Simulation summary

HSE06 gives CsHF (#12) a calculated direct band gap of 7.383 eV. ωB97X predicts that Zr3HfO8 (I-42m) has a calculated direct band gap of 11.02 eV. AK13 gives TiSi4C5 (#156) a calculated direct band gap of 1.556 eV. HSE06 predicts that GeSb2Se4 (#166) (at 1 GPa) has a calculated direct band gap of 0.275 eV. HSE06 predicts that SnSiO4 (#82) has a calculated direct band gap of 5.433 eV. WC predicts that RbKSb2S4 (#5) has a calculated direct band gap of 1.750 eV. BLYP gives K2CsOI (P4/mmm) a calculated direct band gap of 0.512 eV. HSE06 gives Al3PAsSb (#21) a calculated direct band gap of 1.702 eV. vdW-DF2 predicts that GaPO4 (C2221) has a calculated direct band gap of 3.877 eV. Measurements on GaPO4 (P3121) find a band gap of 7.1 eV. HSE06 predicts that HgZnSe2 (#115) (at 4.5 GPa) has a calculated direct band gap of 1.077 eV. GW (G₀W₀@HSE06) predicts that C4O6 (#14) has a calculated direct band gap of 6.699 eV. HSE06 predicts that Mg2CuGaSe4 (#121) has a calculated direct band gap of 2.219 eV.